compound, space group, system, functional, average volume per atom [Å³ per atom], lab value
hexagonal CaZnSn, "P6_3mc, #186", -, DFT (PBEsol), 23, volume = 23.86 Å³/atom (diffraction)
tetragonal Y3ZnAl2, "P4/mmm, #123", -, AM05, 22, -
rhombohedral La2Si2Te, "R-3m, #166", -, HSE06 hybrid DFT, 26, -
NaTlSe2S, Cm, -, SG4, 26, -
Zn3CdSSe2Te, Pm, -, r2SCAN meta-GGA, 25, -
monoclinic Mg3ZnSeTe3, "Cm, #8", under biaxial strain of -0.75% in the (100) plane, PET-OMAD-S (machine-learned potential), 30, -
monoclinic InGaAsP, "Cc, #9", -, HSE06 hybrid DFT, 24, -
tetragonal Zr2CN, "I4_1/amd, #141", -, r2SCAN+SOC, 13, -
rhombohedral BaZrO3 (barium zirconium oxide), "R-3, #148", -, MACE-MPA-0 (machine-learned potential), 17, BaZrO3 (Pm-3m): volume = 14.73 Å³/atom (diffraction)
SrZrN2, R-3m, +2.4% biaxial strain in the (0001) plane, r2SCAN meta-GGA, 15, -
tetragonal Zr2NiAl8, "P4/mmm, #123", -, HSE06 hybrid DFT, 16, -
orthorhombic CaZnVO4, "Imma, #74", -, SOGGA, 12, -
orthorhombic SnSi4C5, "Imm2, #44", -, GFN1-xTB (tight binding), 12, -
PbMg4SeTe4, I4/mmm, -, DFT-LDA, 26, -
LiGaSn, Fmmm, -, PET-OMat-S (machine-learned potential), 22, -
rhombohedral TlNiF6, "R-3, #148", -, DFT (PBEsol), 13, -
D019 Ti3In, P63/mmc, -, PET-OMAD-S (machine-learned potential), 17, -
rhombohedral Mo3Co3Al2, "R32, #155", at p = 4 GPa, HSE06 hybrid DFT, 13, -
rhombohedral CsAsF6 (caesium hexafluoroarsenate), "R-3m, #166", -, r2SCAN meta-GGA, 17, -
BaYS2F, P4/mmm, -, DFT-LDA, 23, -
rhombohedral SnSb3, "R-3m, #166", -, SevenNet-l3i5 (machine-learned potential), 32, -
Ta2VCo2Mo, C2/m, -, optPBE-vdW, 14, -
monoclinic Ag2In2Se3Te, "C2, #5", -, DFT (PBEsol), 29, -
tetragonal HfZrLi2, "P4mm, #99", -, MACE-MPA-0 (machine-learned potential), 21, -
rhombohedral CsBiSTe, "R3m, #160", -, SevenNet-l3i5 (machine-learned potential), 37, -
cubic NaMoAl2F6, "Fm-3m, #225", -, DFT (PBEsol), 15, -
TiRhPtIn, I-4m2, -, PET-OMat-S (machine-learned potential), 16, -
monoclinic RbAgI2O6, "Pm, #6", -, HSE06 hybrid DFT, 19, -
monoclinic Sn3Ge3Se2Te4, "Cm, #8", at p = 4.5 GPa, rVV10, 27, -
Sc3LiAl2, P4/mmm, -, r2SCAN meta-GGA, 20, -
tetragonal ZrNbSi2Sb2, "P4mm, #99", -, r2SCAN+SOC, 19, -
orthorhombic Mg3Hf3NiPd5, "Cmm2, #35", at p = 8 GPa, PET-MAD-S 1.6 (machine-learned potential), 16, -